{"formula": "Hg2 In1 Li1 Te4", "sg": "I-42m", "xc": "r2SCAN+rVV10", "calculated density [g cm⁻³]": 6.38, "energy above the lowest-energy combination of other phases [meV atom⁻¹]": 4, "cohesive energy per atom [eV/atom]": 2.42}
{"formula": "MnCo2H3", "sg": "Cmmm", "case": "double counting: fixed, kelvin: 600", "xc": "PBEsol+DMFT at 600 K with a fixed double counting", "magnetic-ion contribution to the states at the poorer edge of the DMFT gap (0 if there is no gap or a wide band sets it) [%]": 0.0}
{"formula": "Ac2 Ni1 O6 Tc1", "sg": "P2/c", "case": "double counting: following, kelvin: 600", "xc": "PBEsol+DMFT at 600 K, paramagnetic", "paramagnetic DFT+DMFT gap [eV]": 1.1, "largest dynamically screened local magnetic moment along a single axis in the paramagnetic phase (DMFT) [μB]": 2.6, "max. local √⟨m_z²⟩ (DMFT) [μB]": 2.83}
{"formula": "Cl6 Mn1 Re1", "sg": "R3", "xc": "r2SCAN+U", "average volume per atom [Å3/atom]": 24.2}
{"formula": "defect chalcopyrite HgAl2Te4", "xc": "an optimally tuned hybrid with spin-orbit coupling", "theoretical VBM–CBM gap [eV]": 1.97}
{"formula": "Cd1 Th2", "sg": "I4/mcm", "xc": "r2SCAN+rVV10", "calculated density [g cm⁻³]": 10.90, "cohesive energy per atom [eV/atom]": 4.81, "density of states at the Fermi level [per eV per atom]": 1.005}
{"formula": "Cu1 Nd2 O4", "sg": "Cmce", "xc": "r2SCAN meta-GGA", "average volume per atom [Å3/atom]": 13.1, "experiment": "Cu1 Nd2 O4 (I4/mmm): volume 13.45 Å³/atom (20 K, diffraction)"}
{"formula": "F2 Fe1", "sg": "P2/m", "xc": "r2SCAN+U", "calculated density [g cm⁻³]": 4.22, "energy above the lowest-energy combination of other phases [meV atom⁻¹]": 52, "experiment": "F2 Fe1 (rutile, P42/mnm): density 4.28 g/cm³"}
{"formula": "In1 Lu1", "sg": "Pm-3m", "xc": "r2SCAN meta-GGA", "net magnetic moment μ [μ_B/atom]": 0.00}
{"formula": "As1 La1 Te1", "sg": "I4/mmm", "xc": "DFT (PBE)", "average volume per atom [Å3/atom]": 28.5, "experiment": "As1 La1 Te1 (Pnma): volume 28.05 Å³/atom (153 K, diffraction)"}
{"formula": "Fe2 O12 S3", "sg": "R-3", "xc": "r2SCAN meta-GGA", "ΔHf [eV/atom]": -1.50, "experiment": "formation enthalpy -2580.3 kJ/mol (hexagonal, 298 K)"}
{"formula": "Ba1 La2 Ni1 O5", "sg": "Immm", "xc": "r2SCAN+U", "calculated density [g cm⁻³]": 6.61, "energy above the lowest-energy combination of other phases [meV atom⁻¹]": -4}
{"formula": "Al1 As1 Mn4 V2", "sg": "P4/mmm", "case": "double counting: fixed, kelvin: 600", "xc": "PBEsol+DMFT at 600 K with a fixed double counting, paramagnetic", "paramagnetic DMFT band gap [eV]": 0.0, "DMFT mass renormalization": 2.4, "coefficient of the T-linear electronic heat capacity per formula unit in DMFT [mJ/(mol K²)]": 53.4, "largest dynamically screened local magnetic moment along a single axis in the paramagnetic phase (DMFT) [μB]": 1.2, "max. local √⟨m_z²⟩ (DMFT) [μB]": 2.37}
{"formula": "BaNi3O6", "sg": "P-31m", "xc": "r2SCAN+rVV10", "largest atomic magnetic moment [μB]": 1.56, "Js [T]": 0.00, "E(lowest non-FM order) − E(FM) [meV per magnetic atom]": -5}
{"formula": "As1 Mn1 Ru1", "sg": "Pnma", "xc": "r2SCAN meta-GGA", "calculated density [g cm⁻³]": 8.52, "energy above the lowest-energy combination of other phases [meV atom⁻¹]": 23, "cohesive energy per atom [eV/atom]": 4.50, "density of states at the Fermi level [per eV per atom]": 0.12}
{"formula": "Rb2KAuO2", "sg": "Pnnm", "xc": "r2SCAN meta-GGA", "net magnetic moment μ [μ_B/atom]": 0.00}
{"formula": "Cs1 F6 Ga1 Tl2", "sg": "P2_1/c", "xc": "HSE06 hybrid DFT", "average volume per atom [Å3/atom]": 20.3}
{"formula": "Ba1 Cr2 I1 O3", "sg": "P2_1/m", "xc": "r2SCAN+rVV10", "net magnetic moment μ [μ_B/atom]": 0.05}
{"formula": "Li2 O3 Ti1", "sg": "P4/nmm", "xc": "HSE06 hybrid DFT", "theoretical direct band gap [eV]": 4.78}
{"formula": "Re1 S6 Ta3", "sg": "P6_322", "case": "compare: mixture", "xc": "RPBE", "V_RPBE [Å3/atom]": 17.81, "RPBE formation energy [eV/atom]": -0.811}
{"formula": "Ga1 Nd2 Zn1", "sg": "Fm-3m", "xc": "r2SCAN meta-GGA", "bulk elastic modulus [GPa]": 59}
{"formula": "B2 Ba12 Cr10 O31", "sg": "C2", "xc": "r2SCAN+U", "ΔHf [eV/atom]": -2.71}
{"formula": "Ba1 Co1 S2", "sg": "I-42d", "xc": "r2SCAN meta-GGA", "net magnetic moment μ [μ_B/atom]": 0.00}
{"formula": "Bi1 Br1 Te1", "sg": "P3m1", "xc": "r2SCAN with spin-orbit coupling", "Rashba parameter at the conduction band minimum (r2SCAN) [eV Å]": 2.15, "proportion of conduction band edge spin polarization along one axis, r2SCAN meta-GGA [%]": 50, "overall single-axis fraction of the CBM spin texture (r2SCAN) [%]": 50, "valley splitting at the valence band maximum (r2SCAN) [meV]": 0.000}